How well do first-principles methods describe delafossite KCeS2?

Lattice constant a: calculated: GGA-PBEsol 4.142 Å | expt.: 4.223 Å (alpha-NaFeO2 type delafossite, single crystal, 100 K, hexagonal setting, single-crystal X-ray diffraction); 4.224 Å (delafossite, rhombohedral, 0.072 K, hexagonal setting, neutron powder diffraction)
Lattice constant c: calculated: GGA-PBEsol 21.75 Å | expt.: 21.8 Å (α-NaFeO2 type, X-ray diffraction); 21.836 Å (delafossite, rhombohedral, 0.072 K, hexagonal setting, neutron powder diffraction); 21.806 Å (alpha-NaFeO2 type delafossite, single crystal, 100 K, hexagonal setting, single-crystal X-ray diffraction)